Calculated properties

| Formula | Symmetry | System | Method | Result | expt. |
|---|---|---|---|---|---|
| LiCuIn4 | I422 | (332) surface | r²SCAN | surface energy 0.46 J/m² | - |
| BaCuScTe3 | Cmcm | - | QSGW with the vertex | band gap by QSGW with the vertex 1.18 eV; least direct gap by QSGW with the vertex 1.51 eV | - |
| Y2Ni12As7 | P-6 | - | r²SCAN | formation energy -0.55 eV per atom | - |
| La3Pt4In7 | C2/m | - | r²SCAN | volume 23.2 Å³ per atom | - |
| Be2GeSiN4 | #82 | - | r2SCAN+rVV10 | electrons' distance to the next band at their edge 0.00 eV; holes' least distance to the next band, among the states near their edge 0.00 eV; hole mass in the lightest direction 0.86 mₑ; hole mass in the heaviest direction 1.08 mₑ; distance from the holes' edge to the other spin's 0.00 eV; holes' distance to the next band at their edge 0.00 eV | - |
| Bi8Ga15RuP8 | #1 | - | r2SCANh | density 6.38 g/cm³; energy above competing phases 163 meV/atom | - |
| NiCsAs | #129 | - | r2SCAN+rVV10 | density 4.57 g/cm³; energy above competing phases 50 meV/atom; cohesive energy 3.33 eV/atom; states at Fermi level 0.60 per eV per atom | - |
| MgB | R-3m | - | r2SCAN+rVV10 | elongation of the equilibrium shape 1; flatness of the equilibrium shape 1.48; share of the equilibrium shape on its main form of face 31 %; mean surface energy of the equilibrium shape 1.46 J/m²; formation energy of a 5 nm particle 0.022 eV per atom; sphericity of the equilibrium shape 0.93 | - |
| NaCaSc3Te6 | C2 | - | r2SCAN+rVV10 | net magnetic moment 0.00 μB per atom | - |
| Y2La2O | #123 | - | r²SCAN | formation energy -1.15 eV per atom | - |
| raspite (PbWO4) | P21/c | - | HSE | computed band gap 3.91 eV | optical gap 3.75 eV (6 K, exciton band from reflectance with Kramers-Kronig analysis) |
| LaAl | Cmcm | - | r²SCAN | energy of the cheapest swap of two unlike atoms 2.10 eV | - |